{"formula": "rocksalt ZnO", "sg": "#225", "xc": "PET-OMat-S (machine-learned potential)", "cell volume per atom [A^3/atom]": 10.2, "observed": "ZnO (P63mc): volume = 11.90 Å³/atom (293 K, diffraction)"}
{"formula": "Mg2Zn3O5", "sg": "#160", "case": "-2.25% biaxial strain in the (11-20) plane, other dimensions held", "xc": "PET-MAD-S 1.6 (machine-learned potential)", "E_strain [meV per atom]": 12.16, "direction-averaged in-plane stress σ_ip (positive for tension) [GPa]": -7.584}
{"formula": "HgNiC2O6", "sg": "#148", "xc": "r2SCAN meta-GGA", "magnetic moment per atom [Bohr magnetons per atom]": 0.20}
{"formula": "Cs2InBiF6", "sg": "#225", "xc": "AM05", "directionally averaged hole effective mass (harmonic mean) [m0]": 0.346}
{"formula": "La2FeTiO6", "sg": "#123", "case": "at 6 GPa", "xc": "DFT (PBE)", "cell length a [Å]": 5.530, "lattice parameter c [Å]": 3.872, "density [g cm⁻³]": 6.698, "mean nearest-neighbour (NN) spacing [Å]": 2.091, "minimum first-shell coordination distance d_min of Fe [Å]": 1.936, "maximum distance from Fe to its first-shell neighbors [Å]": 1.990}
{"formula": "V6SnSb", "sg": "#200", "xc": "DFT-LDA", "density of electronic states g(E) within roughly 0.2 eV on either side of the Fermi level [states/eV per atom]": 0.998}
{"formula": "AuScI4", "sg": "#12", "xc": "PET-MAD-S 1.6+D3(BJ) (machine-learned potential)", "enthalpy of formation [eV per atom]": -1.11}
{"formula": "Sn3S2", "sg": "#11", "xc": "DFT (PBE)", "cell volume per atom [A^3/atom]": 27.1}
{"formula": "Ti3C2Si", "sg": "P63/mmc", "xc": "DFT (PBE)", "cell volume per atom [A^3/atom]": 12.1, "observed": "volume = 12.06 Å³/atom (diffraction)"}
{"formula": "TaVO5", "sg": "Pm", "case": "at 6 GPa", "xc": "DFT-LDA", "directionally averaged hole effective mass (harmonic mean) [m0]": 1.705}
{"formula": "Zn3Sb2S2Cl8", "sg": "#12", "xc": "PBE+D3(BJ)", "directionally averaged hole effective mass (harmonic mean) [m0]": 1.473}
{"formula": "InGaSe3", "sg": "#161", "xc": "DFT (PBE)", "cell volume per atom [A^3/atom]": 24.5}
{"formula": "GaAlNP", "sg": "Pmm2", "xc": "PET-MAD-S 1.6 (machine-learned potential)", "lowest optical phonon frequency at Γ (imaginary shown as negative) [cm-1]": 162.4}
{"formula": "MnCo7", "sg": "Cmm2", "case": "+1% uniaxial strain along [100]", "xc": "DFT (PBE)", "maximum distance from Mn to its first-shell neighbors [Å]": 2.544, "average transverse strain [%]": -0.341}
{"formula": "Sc6InN7", "sg": "R-3m", "case": "-1.5% biaxial strain in the (0001) plane", "xc": "DFT (PBEsol)", "E_strain [meV per atom]": 8.200, "direction-averaged in-plane stress σ_ip (positive for tension) [GPa]": -7.617}
{"formula": "In3Ga5Se6S2", "sg": "#156", "case": "+2% biaxial strain in the (0001) plane, other dimensions held", "xc": "HSE06@PBE", "calculated E_g [eV]": 1.12}